{"formula": "ZnNiCr4O8", "sg": "Cm, #8", "xc": "r2SCAN+U", "volume [Å³/atom]": 10.3}
{"formula": "Ba2NdIrO6", "sg": "Fm-3m, #225", "xc": "r²SCAN", "volume [Å³/atom]": 15.5}
{"formula": "Sr2PdAs2", "sg": "C2/m, #12", "xc": "r2SCAN+rVV10", "volume [Å³/atom]": 25.5}
{"formula": "CoPt9Ga2", "sg": "P4/mmm, #123", "xc": "r²SCAN", "volume [Å³/atom]": 14.8}
{"formula": "C14H13IN2O5", "sg": "Cc, #9", "xc": "r2SCAN+rVV10", "volume [Å³/atom]": 10.1}
{"formula": "Hf2PtP", "sg": "P21/m", "xc": "r²SCAN", "volume [Å³/atom]": 17.8}
{"formula": "Ca2CoF6", "sg": "P21/c, #14", "xc": "r2SCAN+U", "volume [Å³/atom]": 13.7}
{"formula": "V3CoIr6", "sg": "P21/m, #11", "xc": "r²SCAN", "volume [Å³/atom]": 13.5}
{"formula": "Tl3AgMn2Cl9", "sg": "P-3m1, #164", "xc": "r2SCAN+U+rVV10", "volume [Å³/atom]": 24.9}
{"formula": "La2Ni5Zn5", "sg": "Pmmm, #47", "xc": "r²SCAN", "volume [Å³/atom]": 15.7}
{"formula": "NaSeO2Br", "sg": "P21/m, #11", "xc": "r²SCAN", "volume [Å³/atom]": 18.2}
{"formula": "Au3Sn2Bi2", "sg": "C2/m, #12", "xc": "r2SCAN+rVV10", "volume [Å³/atom]": 25.4}
{"formula": "La2Rh3PdGa4", "sg": "P-4m2", "xc": "r²SCAN", "volume [Å³/atom]": 18.9}
{"formula": "Hf5Ga2Bi", "sg": "I4/mcm, #140", "xc": "r²SCAN", "volume [Å³/atom]": 20.4}
{"formula": "AlTe", "sg": "R-3m, #166", "xc": "r2SCAN+rVV10", "volume [Å³/atom]": 31.4}
{"formula": "SmTbEr2N4", "sg": "P2/m, #10", "xc": "r²SCAN", "volume [Å³/atom]": 14.8}
{"formula": "La2Cu2Ga", "sg": "Immm, #71", "xc": "r²SCAN", "volume [Å³/atom]": 22.0}
{"formula": "MgCu2-type ZrW2", "xc": "r²SCAN", "volume [Å³/atom]": 18.5, "measured": "volume 18.36 Å³/atom (diffraction)"}
{"formula": "AcAmN2", "sg": "R-3m, #166", "xc": "r²SCAN", "volume [Å³/atom]": 18.1}
{"formula": "Cs2ReClF5", "sg": "I4mm", "xc": "r²SCAN", "volume [Å³/atom]": 22.6}
{"formula": "TiWMn2", "sg": "P4/mmm, #123", "xc": "r²SCAN", "volume [Å³/atom]": 13.1}
{"formula": "Fr2Cu3NiF10", "sg": "P-1, #2", "xc": "r2SCAN+U", "volume [Å³/atom]": 15.9}
{"formula": "La8Si5ON14", "sg": "P-1", "xc": "r²SCAN", "volume [Å³/atom]": 14.6}
{"formula": "BaHo2CuO5", "sg": "Pnma, #62", "xc": "r²SCAN", "volume [Å³/atom]": 13.5, "measured": "volume 13.67 Å³/atom (diffraction)"}